Task: estimate the PET-OMAD-S (machine-learned potential) result for Y2GaInN4 (space group Cmmm).
Answer: E_form -0.82 eV atom⁻¹

Q: What does RPA@r²SCAN give for LiHfPtGa (space group F-43m)?
A: The E_form is -0.85 eV atom⁻¹.

Q: What does PET-OMat-S (machine-learned potential) give for Sr2Mg2ZnHg3Si4 (space group Cm)?
A: The E_form is -0.15 eV atom⁻¹.

Task: estimate the MACE-MPA-0 (machine-learned potential) result for Fe2PtAu3Ir2 (space group Pmmm).
Answer: E_form 0.19 eV atom⁻¹

Q: What does optPBE-vdW give for In5Ga3N8 (space group C2/m) (remark: doubtful: it includes the strain energy of another functional's geometry)?
A: The E_form is 0.18 eV atom⁻¹.

Task: estimate the SCAN+rVV10 result for GaIn3N3As (space group P3m1).
Answer: E_form -0.04 eV atom⁻¹

Task: estimate the AM05 result for CaCuCl4 (space group I4/mcm) (remark: doubtful).
Answer: E_form -1.42 eV atom⁻¹

Task: estimate the PET-OMAD-S (machine-learned potential) result for Ti8AgPdZn2 (space group I4/mmm).
Answer: E_form -0.21 eV atom⁻¹

Task: estimate the PET-OMat-S (machine-learned potential) result for LaY2ScP4 (space group Imma) (Imma order with 62% unlike pairs).
Answer: E_form -1.53 eV atom⁻¹

Q: What does DFT (LDA) give for SrAg2Se2 (space group C2/c) (remark: doubtful: it includes the strain energy of another functional's geometry)?
A: The E_form is -0.79 eV atom⁻¹.

Q: What does DFT (LDA) give for Na2NbVS4 (space group P-6m2)?
A: The E_form is -1.43 eV atom⁻¹.

Task: estimate the DFT-r2SCAN result for LiSc2BiO6 (space group R3) (R3 order with 12% unlike pairs).
Answer: E_form -2.48 eV atom⁻¹

Task: estimate the DFT-HSE06 result for TiPt2CoGe2 (space group P-6m2) (remark: doubtful: it includes the strain energy of another functional's geometry).
Answer: E_form -0.35 eV atom⁻¹

Q: What does DFT-PBEsol give for silver zinc phosphate (AgZnPO4) (space group I-4)?
A: The E_form is -1.63 eV atom⁻¹.

Task: estimate the DFT-PBEsol result for TeSe (space group Fm-3m).
Answer: E_form 0.03 eV atom⁻¹

Task: estimate the DFT-HSE06 result for MgGa2SnN4 (space group Pmm2) (remark: doubtful: two programs disagree under PBEsol).
Answer: E_form -0.22 eV atom⁻¹

Task: estimate the DFT (LDA) result for C7H5NS5 (space group P-1) (remark: doubtful: it includes the strain energy of another functional's geometry).
Answer: E_form 0.06 eV atom⁻¹

Task: estimate the SevenNet-0 (machine-learned potential) result for MnNi6In (space group P4/mmm).
Answer: E_form -0.06 eV atom⁻¹

Task: estimate the DFT-r2SCAN result for MgHg2Zn2Se5 (space group I-4m2).
Answer: E_form -0.71 eV atom⁻¹

Q: What does RPA@r²SCAN give for Si2CGe (space group C2/m) (remark: doubtful: a label or description may not fit the structure that was computed)?
A: The E_form is 1.15 eV atom⁻¹.

Task: estimate the DFT-PBEsol result for ZrZnInAl (space group Pmmm).
Answer: E_form -0.39 eV atom⁻¹

Task: estimate the DFT (LDA) result for W6PtAl (space group Pm-3) (remark: doubtful: it includes the strain energy of another functional's geometry).
Answer: E_form -0.06 eV atom⁻¹

Task: estimate the SevenNet-l3i5 (machine-learned potential) result for GeSc2HfO6 (space group P-6m2).
Answer: E_form -2.73 eV atom⁻¹

Q: What does DFT-r2SCAN give for Ti3Ni4Ge4 (space group Immm)?
A: The E_form is -0.61 eV atom⁻¹.

As measured, MoCo3 (P63/mmc) has a formation enthalpy of -21.2 kJ/mol (298 K, solid-electrolyte emf data).
Task: estimate the rVV10 result for MoCo3 (space group P-6m2).
Answer: E_form 0.18 eV atom⁻¹

Task: estimate the DFT (LDA) result for NaPb4Ta3O12 (space group Im-3m) (remark: doubtful: it includes the strain energy of another functional's geometry).
Answer: E_form -2.36 eV atom⁻¹

Q: What does DFT-HSE06 give for PbZnSe2 (space group P4/mmm) (remark: doubtful: it includes the strain energy of another functional's geometry)?
A: The E_form is -0.09 eV atom⁻¹.

Q: What does DFT-r2SCAN give for ZrTa2CrC4 (space group R3m)?
A: The E_form is -0.61 eV atom⁻¹.

Task: estimate the optB86b-vdW result for Sc2PdCu (space group Fm-3m).
Answer: E_form -0.60 eV atom⁻¹

Task: estimate the PET-MAD-S 1.6 (machine-learned potential) result for Hf2WSe3Te3 (space group P3m1) (remark: doubtful: it includes the strain energy of another functional's geometry).
Answer: E_form -0.89 eV atom⁻¹

Task: estimate the vdW-DF-cx result for Ag5Sn4 (space group I4/mmm) (remark: doubtful: it includes the strain energy of another functional's geometry).
Answer: E_form 0.05 eV atom⁻¹

Task: estimate the DFT-HSE06 result for KNaMnCl6 (space group P312).
Answer: E_form -1.41 eV atom⁻¹